{"compound": "Mo2Se3S", "space_group": "P-1", "method": "r2SCAN+D3(BJ)", "density of states within about 0.4 eV of the Fermi level [states/eV per atom]": 0.277}
{"compound": "rock salt ScS", "system": "Cu atom occupying a Sc lattice site, on 1 of 16 sublattice sites", "method": "DFT (PBEsol)", "density of states within about 0.4 eV of the Fermi level [states/eV per atom]": 0.483}
{"compound": "SrZn2P2", "space_group": "P-3m1", "method": "hybrid DFT (HSE06)", "calculated smallest direct gap [eV]": 1.766, "lab value": "smallest direct gap = 1.89 eV (powder, diffuse reflectance)"}
{"compound": "ReSTe", "space_group": "F-43m", "system": "W atom occupying a Re lattice site, on 1 of 16 sublattice sites", "method": "PET-OMAD-S (machine-learned potential)", "substitution energy [eV]": -0.4}
{"compound": "BaAgBiTe3(010) slab", "space_group": "P21/m", "system": "d_slab = 9.0 Å", "method": "HISS", "calculated band gap [eV]": 1.9}
{"compound": "Nb4B2SnAs", "space_group": "P-6m2", "system": "Ta atom occupying a Nb lattice site (site 1 of 2), on 1 of 16 sublattice sites", "method": "BEEF-vdW", "density of states within about 0.4 eV of the Fermi level [states/eV per atom]": 0.362}
{"compound": "La6PSb5(010) slab", "space_group": "C2/m", "system": "d_slab = 20.3 Å", "method": "MACE-MPA-0 (machine-learned potential)", "surface energy [J/m²]": 0.9}
{"compound": "SrMg2Cu2Sn2", "space_group": "R-3m", "system": "Ag atom occupying a Mg lattice site, on 1 of 8 sublattice sites", "method": "r2SCAN+D3(BJ)", "substitution energy [eV]": 0.3}
{"compound": "CoPdSi4", "space_group": "R-3m", "system": "neutral Pd vacancy, pure-element reservoirs, 24-atom supercell", "method": "DFT (PBEsol)", "formation energy [eV]": 2.6}
{"compound": "Pt8Ag3PdGe4", "space_group": "Cm", "method": "HISS+SOC", "density of states within about 0.4 eV of the Fermi level [states/eV per atom]": 0.265}
{"compound": "AlAs(110) slab", "system": "d_slab = 16.1 Å", "method": "TPSS", "electron affinity [eV]": 4.3, "lab value": "AlAs (F-43m): electron affinity = 3.5 eV (300 K)"}
{"compound": "Ca8Y", "space_group": "I4/mmm", "method": "DFT (PBEsol)", "bulk modulus [GPa]": 20}
{"compound": "Ag3Cu7(110) slab", "space_group": "P4/mmm", "system": "d_slab = 6.0 Å", "method": "DFT (r2SCAN)", "remark": "doubtful", "density of states within about 0.2 eV of the Fermi level [states/eV per atom]": 0.407}
{"compound": "orthorhombic LaTaO4", "system": "Cd atom occupying a Ta lattice site, on 1 of 4 sublattice sites", "method": "DD-r2SCANH", "calculated gap between filled and empty levels [eV]": 2.593, "net spin moment of the cell [μB]": 3, "largest spin moment on one atom [μB]": 0.857}
{"compound": "CuAlSSe", "space_group": "Cc", "system": "P atom occupying a S lattice site, on 1 of 10 sublattice sites", "method": "hybrid DFT (HSE06)", "calculated widest gap near the Fermi level [eV]": 2.450, "calculated gap between filled and empty levels [eV]": 0.000}
{"compound": "HfSnO4", "system": "(001)-cut slab, ≈10-Å-thick layer with the outermost O substituted by S, indices in the ordered crystal's lattice basis", "method": "rev-vdW-DF2", "electron affinity [eV]": 5.9}